First-principles data

- Ca2Mn3As2O2 (I-4m2): HISS highest spin moment of any atom 4.443 Bohr magnetons
- Sr2Mn2OS2F2 (I4/mmm): r2SCAN+rVV10 highest spin moment of any atom 4.091 Bohr magnetons
- corundum V2O3 (R-3c), +1% biaxial strain in the (11-20) plane: HSE06 hybrid DFT (remark: doubtful: it relaxed to a cell whose proportions differ from the given one's by over 8%) highest spin moment of any atom 1.671 Bohr magnetons, E_strained − E_unstrained 2.196 meV atom⁻¹, average in-plane stress (tensile positive) 3.469 GPa; vs experimental value: unstrained V2O3 (R-3c): ordered moment 1.2 μB (for V)
- MnSc2S2Se2 (P1): HSE06 hybrid DFT highest spin moment of any atom 4.479 Bohr magnetons
- CoMnO3 (R3): SOGGA highest spin moment of any atom 2.199 Bohr magnetons
- NiAlF6 (C2/m), in the PtAlF6 lattice: r2SCAN meta-GGA highest spin moment of any atom 0.970 Bohr magnetons
- wolframite-type nickel molybdate, under biaxial strain of +2% in the (010) plane, other dimensions fixed: HSE12s (remark: not the ground state) highest spin moment of any atom 1.818 Bohr magnetons, E_strained − E_unstrained 10.25 meV atom⁻¹, average in-plane stress (tensile positive) 7.433 GPa; vs experimental value: unstrained NiMoO4 (C2/m): ordered moment 1.45 μB (for Ni, 1.5 K, neutron powder diffraction)
- RbFeSe2 (C2/c): HSE12s highest spin moment of any atom 3.880 Bohr magnetons; vs experimental value: ordered moment 2.66 μB (for Fe, moment perpendicular to chain)
- Mn2VO4 (C2/m): HSE06 hybrid DFT (remark: not the ground state) highest spin moment of any atom 4.191 Bohr magnetons
- WVTe4 (P-6m2): TASK highest spin moment of any atom 1.524 Bohr magnetons
- Ba2OsBiO6 (R-3): DFT-LDA (remark: not the ground state) highest spin moment of any atom 1.783 Bohr magnetons
- Mn2CoAl (F-43m), biaxial ε_∥ = +3%, (110) plane: WC highest spin moment of any atom 3.170 Bohr magnetons